Cs2HfBrI5 in I4mm was studied in r²SCAN+SOC, where its volume equals 44.5 Å³/atom.
Ga₂Li₂S₃Se in C2 (strained +2.25% in shear between [001] and [010]) was studied in DD-r²SCANH, where its computed smallest direct gap equals 4.655 eV.
Within HSE12s, Al₃AuPd₂ in P4/mmm is found to have a volume of 14.8 Å³/atom.
Within r²SCAN+D3(BJ)-ATM, TaLa₂NaS₃O₃ in Pc (remark: doubtful: it includes the strain energy of another functional's geometry) is found to have a formation energy of -2.64 eV/atom.
BaAuMg2Si in I4mm was studied in PBEsol, where its resistivity times mean free path, ρλ (in the basal plane) equals 19.69 10⁻¹⁶ Ω m², its resistivity times mean free path, ρλ (along c) equals 15.74 10⁻¹⁶ Ω m², its Poisson's ratio (Hill average) equals 0.265, its longitudinal speed of sound in a polycrystal equals 4.097 km/s, its transverse speed of sound in a polycrystal equals 2.317 km/s and its elastic Debye temperature equals 266.6 K.
ordered HfS₀.₂₅Se₁.₇₅ in P3m1 was studied in BEEF-vdW, where its volume equals 27.1 Å³/atom.
ordered MoS₁.₅Se₀.₅ in Pm was studied in r²SCAN+D3(BJ), where its lattice constant a equals 5.544 Å, its lattice constant b equals 3.204 Å, its lattice constant c equals 6.512 Å, its density equals 5.493 g/cm³, its mean distance to the nearest neighbour equals 2.420 Å and its β of the conventional cell equals 106.4 °.
Ba2SrCdS4 in P2/m was studied in MACE-MPA-0 (machine-learned potential) (remark: without LO-TO splitting), where its highest zone-center phonon equals 241 cm-1.
Experimentally, Zr2Pd (I4/mmm) has a volume of 19.87 Å³/atom (diffraction). Zr₂Pd in I4/mcm was studied in PET-MAD-S 1.6 (machine-learned potential), where its volume equals 20.3 Å³/atom.
ZnB₂SiO₆ in R3̄ was studied in TASK, where its computed band gap equals 7.32 eV.
Within BEEF-vdW, Mg2Zn3S5 in R3m (+3.38% shear strain between [1-100] and [11-20]) is found to have an energy relative to the unstrained cell of 2.055 meV/atom and a shear stress of 0.912 GPa.
Within HSE06, Zn₄MgSSe₄ in I4̄m2 (ε_[001] = -1%, uniaxial) is found to have a volume of 23.0 Å³/atom.
Within PBEsol, Mn6Mo2W in Fmmm is found to have a formation energy of 0.14 eV/atom.
Mg3BeS4 in R-3m was studied in optPBE-vdW, where its computed smallest direct gap equals 2.772 eV.
Within PBEsol, Ti₂ZrO₆ in Cm (at p = 10 GPa) is found to have a lowest optical phonon at the zone centre (negative if imaginary) of 124.6 cm⁻¹, a mean electronic relative permittivity of 5.972 and a long-wavelength refractive index (mean over directions) of 2.444.
N₂H₈AtCl in F4̄3m was studied in r2SCAN, where its density equals 3.181 g/cm³, its mean distance to the nearest neighbour equals 1.292 Å, its lattice constant a equals 8.377 Å, its mean distance from At to its 4 nearest neighbours equals 2.596 Å and its mean distance from Cl to its 4 nearest neighbours equals 2.596 Å.
Bi2Sb4O8S in P-1 was studied in DD-r²SCANH+SOC, where its computed band gap equals 3.37 eV.
Within r2SCAN, Pb₂GeSiO₈ in C2/m is found to have a formation energy of -1.49 eV/atom.
BiSc₂Se in R3̄m was studied in RPA@r²SCAN (remark: doubtful: it includes the strain energy of another functional's geometry), where its formation energy equals -1.24 eV/atom.
MgB₂SeS₃ in Cm (biaxially strained by +1.5% in the (100) plane) was studied in PET-OMat-S+D3(BJ) (machine-learned potential), where its volume equals 17.6 Å³/atom.
Bi₂SnIn₂ in C2/m (biaxially strained by -0.5% in the (100) plane) was studied in PET-MAD-S 1.6 (machine-learned potential) (remark: doubtful: it relaxed to a cell whose proportions differ from the given one's by over 8%), where its volume equals 29.7 Å³/atom.
Cu₂IrHf in P4/mmm was studied in rev-vdW-DF2, where its volume equals 14.6 Å³/atom.
Co₂LaGeSi in I4mm was studied in PET-OMat-S (machine-learned potential), where its lowest optical phonon at the zone centre (negative if imaginary) equals 134.8 cm⁻¹.
Sn₃SeTe₂ in Immm (lattice parameters set to Pb₃SeTe₂ values) was studied in HSE06, where its computed smallest direct gap equals 0.250 eV.
Within PET-OMat-S (machine-learned potential), MgCdSn2As4 in I-4 is found to have a formation energy of -0.21 eV/atom.
Within HSE06, AlGa₂Y₂As₅ in R3m is found to have a computed band gap of 1.25 eV.
Within WC, TiMgN₂ in R3̄m is found to have a computed smallest direct gap of 1.420 eV.
ScLaO₂S in P4mm was studied in PBEsol, where its volume equals 17.9 Å³/atom.
CaMgH2N2 in Pnnm was studied in HSE06, where its highest zone-centre vibration of the computed cell equals 3347 cm⁻¹.
Within PET-MAD-S 1.6 (machine-learned potential), In₂KCs₂I₅ in C2/m is found to have a formation energy of -1.36 eV/atom.
KInO2 in P63/mmc (+2% biaxial strain in the (11-20) plane) was studied in PBEsol, where its static dielectric constant equals 11.2.
Within rVV10, Sn₃GeS₂Se₆ in P3m1 ((0001) in-plane biaxial strain of +1.6%, no out-of-plane cell relaxation) is found to have an energy relative to the unstrained cell of 5.000 meV/atom and a mean in-plane stress, positive in tension of 1.855 GPa.